formula, space group, system, theory, remark, result, measured
NbN, I41md, "(110) surface, 6.2 Å film", PW91, doubtful: the gap is so narrow that the bands may be crossed or inverted, theoretical band gap 0.14 eV, "bulk NbN (Fm-3m): band gap 0 eV (a metal, no gap)"
CoNiAl2, -, "(110)-cut slab, roughly 10 angstroms thick", LDA, doubtful, electron work function 5.02 eV, -
trigonal B2NP, P3m1, "P_B⁰ (4-fold site), 36-atom supercell", PBEsol, doubtful, total magnetic moment per cell 0.101 Bohr magnetons; largest on-site spin moment 0.013 Bohr magnetons, -
rhombohedral ordered Ga0.6In0.4Sb, R3m, -, PBEsol, -, a-axis lattice constant 4.440 Å; c lattice constant 54.41 Å, -
rhombohedral KO3Br, R3m, "(11-20)-oriented surface, 6.0 Å thick film", PBE, -, surface formation energy 0.12 J/m2, -
chalcopyrite ZnSnAs2, I-42d, "(110) surface, 8.3 Å film", PBEsol, -, electron affinity χ 4.46 eV, -
ordered W0.6Mo0.4, -, "(100)-cut slab, parent-cubic {211} orientation, thickness of about 13 Å, with replacement of the outermost tungsten by ruthenium", r2SCAN+rVV10, -, electronic density of states near the Fermi level (within about 0.2 eV) 0.855 states/eV per atom, -
α-MoO3, Pnma, "sheet, 2 layers", PBE, -, electron affinity χ 6.51 eV, MoO3 (Pnma): electron affinity 6.4 eV